{"formula": "tetragonal FeTe", "case": "2D sheet, 4-layer-thick film", "xc": "PBE+D3(BJ)", "DOS within ~0.2 eV of EF [states/eV per atom]": 0.625, "spin polarization near the Fermi level [%]": 22.27, "max. atomic spin moment ms [Bohr magnetons]": 1.983}
{"formula": "BeF6Pd", "sg": "R-3", "xc": "DFT-LDA", "directionally averaged hole effective mass (harmonic mean) [m_e]": 3.055}
{"formula": "CdCu3Th8", "sg": "P422", "xc": "SevenNet-0 (machine-learned potential)", "cell volume per atom [Å3/atom]": 26.7}
{"formula": "Mo2S3Se", "sg": "P21/m", "case": "2D sheet, 1 monolayer", "xc": "HSE06 hybrid DFT", "calculated direct band gap [eV]": 2.152}
{"formula": "SrCaTiSnO6", "sg": "Pmmm", "xc": "rigid-ion Morse (force field)", "highest Gamma-point phonon wavenumber of the calculated cell [cm-1]": 824.0}
{"formula": "monoclinic HfO2(001) surface", "case": "10.4 Å thick film", "xc": "DFT-LDA", "remark": "doubtful: it includes the strain energy of another functional's geometry", "specific surface energy [J/m^2]": 1.99}
{"formula": "HSi3", "sg": "P-3m1", "case": "2D sheet, 1 monolayer", "xc": "DFT (PBEsol)", "conduction band minimum below the vacuum level [eV]": 3.82}
{"formula": "α-cristobalite SiO2", "sg": "P41212", "xc": "DFT-LDA", "remark": "doubtful: it includes the strain energy of another functional's geometry", "E_f [eV per atom]": -3.03, "lab value": "formation enthalpy -908.3 kJ/mol, or -3.138 eV/atom (298 K)"}